Computed values

compound & symmetry & system & experiment & theory & remark & calculated band gap [eV] \\
\hline
CaLaAuZn & F-43m & - & - & AM05 & - & 0.0 \\
tetragonal RuPtNiAl3 & P4mm & - & - & SOGGA11 & - & 0.0 \\
SrMgZn & P4/nmm & - & - & r²SCAN+D4 & - & 0.0 \\
monoclinic BiSBr & P21/m & +1.6% equibiaxial strain in (100) & unstrained BiSBr (Pnma): optical gap = 1.96 eV (optical absorption) & LDA & - & 1.1 \\
SiSe2 & I-42d & +3.6% biaxial strain in the (001) plane, other dimensions held & unstrained SiSe2 (phase not stated): band gap = 2.4 eV & HSE03 & - & 3.3 \\
orthorhombic Ag2HgSnS2Se2 & Fmm2 & +2.4% equibiaxial strain in (001) & - & LDA & - & 0.0 \\
YSH & P63/mmc & - & - & WC & - & 1.9 \\
B20 RuGe & P213 & -2% uniaxial strain along [001] & unstrained RuGe (B20 cubic, P213): band gap = 0.15 eV (ceramic, electrical resistivity) & r²SCAN0 & doubtful & 1.3 \\
rhombohedral NaLi2BiI6 & R3 & biaxially strained by +3% in the (0001) plane, cell otherwise fixed & - & DD-RSH-CAM+SOC & - & 3.0 \\
cubic Sn3InO & Pm-3m & +2% equibiaxial strain in (001) & - & PBEsol & - & 0.0 \\
rhombohedral CsAgF2 & R-3m & fixed RbAgF2 cell & - & HSE06 & - & 4.4 \\
monoclinic In5P3AsSb & Cm & +0.75% equibiaxial strain in (001) & - & HSE06 & - & 0.6 \\
cubic ordered Ga0.25Al0.75N & P-43m & -1.5% equibiaxial strain in (111) & Ga0.25Al0.75N (alloy, wurtzite, P63mc): band gap = 5.25 eV (film, 300 K, deep-UV photoluminescence) & HSE06 & - & 4.6 \\
monoclinic Sc2C3N6 & C2/m & - & - & B3PW91 & - & 3.3 \\
rhombohedral Pb2TeBr2 & R-3m & - & - & r²SCAN+rVV10 & - & 2.0 \\
tetragonal LiLaTiO4 & P4/nmm & - & - & CAM-B3LYP & - & 7.2 \\
monoclinic CuBTeSe & Cc & - & - & PBEsol & - & 1.1 \\
Mn2FeCo & Pmm2 & at 4 GPa & - & PBEsol & - & 0.0 \\
4H-SiC & - & +2.4% axial strain in the [11-20] direction & unstrained SiC (4H, P63mc): band gap = 3.3 eV & GLLB-SC & - & 3.4 \\
ZnLu2O4 & Fd-3m & - & - & AM05 & - & 2.2 \\
tetragonal LaIrAsO & P4/nmm & - & - & PBEsol & - & 0.0 \\
monoclinic Sc2CuAgSn2S6 & Cm & - & - & GW (G0W0 from r²SCAN) & - & 1.5 \\
HgZn4SSe4 & R3m & +1% biaxial strain in the (10-10) plane, other dimensions held & - & r²SCAN+SOC & - & 0.5 \\
LiSO3F & C2/m & +0.75% biaxial strain in the (001) plane & - & HSE06+D3(BJ) & - & 8.2 \\
HfGeO4 & I41/a & +1.2% biaxial strain in the (001) plane & - & PBEsol & - & 4.1 \\
wurtzite-stannite Cu2ZnSiSe4 & - & - & band gap = 2.2 eV (wurtz-stannite, indirect, E parallel to c, extrapolated to 0 K) & r2SCAN & - & 0.9 \\
MgZnS2 & Pna21 & -0.5% biaxial strain in the (001) plane & - & HISS & - & 4.6 \\
orthorhombic HRhS2 & Pmn21 & -2% equibiaxial strain in (010) & - & BEEF-vdW & - & 0.5 \\
Cu2BrI & P42cm & - & - & PBEsol+D3(BJ) & - & 1.5 \\
cubic NaPN2 & Fd-3m & - & - & HSE06 & - & 1.6 \\
orthorhombic ScPb2TaO6 & Amm2 & - & - & HSE06 & - & 3.9 \\
tetragonal Sc2ZrZn & P4/mmm & - & - & MS-B86bl & - & 0.0 \\